Computed values

At the AM05 level, the V_{Al}⁰ defect (site 1 of 2) in dhcp aluminium (36-site supercell, all Δμ = 0 relative to the elemental phases) (remark: doubtful: it includes the strain energy of another functional's geometry) shows an energy of formation of 1.0 eV.
At the r²SCAN0 level, the Mg_{Zn} defect (site 2 of 2) in Cd2ZnSe3 in P3m1 (1/6 substitution) shows a calculated width of the largest electronic gap close to E_F of 2.770 eV and a calculated HOMO-LUMO energy gap ΔE_HL of 2.770 eV. As measured, undoped Cd2ZnSe3 (alloy, P63mc) has a band gap of 1.99 eV (295 K, photoluminescence).
According to PBEsol, the Cl_{S} defect (next to 3 Cd and 3 Mg) in Mg2CdZnS4 in R-3m (doped with 25% chlorine) has a calculated HOMO-LUMO energy gap ΔE_HL of 0.000 eV.
At the r²SCAN+SOC level, the Hg_{Al} defect (site 2 of 3) in TaAl5 in P6322 (doped with 3.33% mercury) shows a density of states within about 0.4 eV of the Fermi energy of 0.422 states/eV per atom.
At the PBEsol level, the (11-20) WMoC2 surface in P-6m2 (8.7 Å thin film) shows a WF of 4.6 eV.
At the PET-MAD-S 1.6+D3(BJ) (machine-learned potential) level, W2MoSiGe5 in C2 shows an isotropic shear modulus μ (Hill approximation) of 130.2 GPa, an E_Hill of 315.7 GPa, a maximum zone-centre vibrational frequency of the computational cell of 365.7 1/cm and a formation energy referenced to the C222 phases of W2MoSi6 and W2MoGe6 of 16.95 meV/atom.
According to r²SCAN, a thin film exposing the (001) face of CoAl5 (t_film ≈ 13 Å, surface ∥ parent {111}_cubic, outermost Al → In) has a density of states within about 0.2 eV of the Fermi energy of 0.520 states/eV per atom.
At the LDA level, an isolated sheet of Hf2N2ClBr in R3m (2-layer-thick film) (remark: doubtful) shows an E_vac − E_CBM of 4.2 eV.
According to PBEsol, the Sn_{Al} defect (site 4 of 5) in TaNbAl10 in P312 (doped with 10% tin) (remark: doubtful) has a density of states within about 0.4 eV of the Fermi energy of 0.326 states/eV per atom.
According to vdW-DF-cx, the (111) cuprite red copper oxide surface (5.0 Å thin film) has an E_vac − E_VBM of 5.4 eV. In the lab, the (111) surface of Cu2O (Pn-3m) shows an ionisation energy of 5.62 eV (cuprite, simple cubic, (111) face, 300 K, photoemission with 6 eV laser light).
At the PBE level, the (110) surface of thortveitite-type Mg2As2O7 in C2/m (10.3 Å film) shows an E_vac − E_VBM of 7.6 eV.
According to PBEsol, a neutral Ni-on-Ti antisite in BeTiNi2 in P4/mmm (32-atom cell) has a mean radial displacement of the defect's first coordination shell (positive outward) of -0.061 angstrom and a greatest distance moved by any host atom of 0.120 angstrom.
According to PBEsol, the (010) RuRhCoAl3 surface in Amm2 (10.3 Å thin film) has an average nearest-neighbor distance ⟨d_NN⟩ of 2.498 angstrom, a distance between the top and bottom atomic planes of the slab of 8.433 angstrom and a smallest interatomic separation of 2.460 angstrom.
According to PBE, a sheet of ZrSnSe3S (remark: doubtful: it includes the strain energy of another functional's geometry) has a mixing enthalpy ΔH_mix with respect to ZrSnSe4 and ZrSnS4 in the same 2D structure of 7.243 meV/atom.
According to PBE+D3(BJ), an isolated sheet of InGaSeTe in P3m1 (3-layer-thick film) has a reciprocal of the direction-averaged inverse hole effective mass of 0.269 m_0.
According to PBEsol, a thin film exposing the (111) face of NiSi2 (nickel disilicide) (approximately 9 Å thick) has a calculated E_gap of 0.0 eV.
According to PBE, the (100) surface plane of HfZrO4 (hafnium zirconate) in Pmmn (3.6 Å thin film) has an E_vac − E_CBM of 2.4 eV.
According to r²SCAN, Ta2O5 in Pbam has a cell volume per atom of 17 Å³ per atom. In the lab, Ta2O5 (Pmmm) shows a volume of 12.73 Å³/atom (diffraction).
According to PBEsol, the V_{Sc}⁰ defect (site 3 of 3) in YSc3In2N6 in Pmm2 (24-site supercell, all Δμ = 0 relative to the elemental phases) has an energy of formation of 9.0 eV.
According to PBE, Li2ZnCdP2 in P-4m2 (remark: doubtful) has a static dielectric constant ε_0 of 18.
According to PBE+D3(BJ), an isolated sheet of NiSe (nickel monoselenide) in P4/nmm (2-layer-thick film) has a density of states within about 0.2 eV of the Fermi energy of 1.209 states/eV per atom.
According to PBE, the (110) surface of IrPtAl2 in P4/mmm (6.1 Å film) has a density of states within about 0.2 eV of the Fermi energy of 0.604 states/eV per atom.
At the PBE+D3(BJ) level, HfZrTiSe6 in P3m1 shows a unit-cell parameter a of 3.650 angstrom and a cell length c of 17.87 angstrom.
According to PBE+D3, Na6AsPS8 in P-4 has a CBM effective mass of 0.59 m_0.
At the r²SCAN level, Co3Ni2Si10 in C2/m shows a cell volume per atom of 13 Å³ per atom.
According to PBE, the O_{N} defect (site 2 of 2) in β-trisilicon tetranitride (1/16 substitution) (remark: doubtful) has a total spin moment m_s of the cell of 0.106 μB and a largest local magnetic moment (spin contribution) of 0.006 μB.
At the PBEsol level, the (11-20) TiNiSi4 surface in R-3m (7.3 Å thin film) shows a surface energy γ of 1.6 J/m².
According to MACE-MPA-0 (machine-learned potential), the V_{N}⁰ defect (next to 4 Sc and 2 Y) in Sc2Y3AlN6 in P2/m (24-site supercell, all Δμ = 0 relative to the elemental phases) has an energy of formation of 3.1 eV.
According to rev-vdW-DF2, an isolated sheet of PdNb2S6 in C2/m (1-layer) has an energy of cleavage of 0.4 J/m².
At the PBE level, TaNbP2 in Cm shows a unit-cell parameter a of 11.91 angstrom, a cell parameter along the b axis of 3.341 angstrom, a cell length c of 6.681 angstrom, a crystal density of 8.740 g/cc, an average nearest-neighbor distance ⟨d_NN⟩ of 2.538 angstrom and a lattice angle β of the conventional cell of 106.3 deg.
At the PET-MAD-S 1.6 (machine-learned potential) level, the (10-10) LiCu2Sn surface in P63/mmc (3.6 Å thin film) shows a surface energy γ of 1.4 J/m².
According to PBEsol, the (001) AlSc2N3 surface in I4/mmm (6.5 Å thin film) (remark: doubtful: it includes the strain energy of another functional's geometry) has a surface energy γ of 1.2 J/m².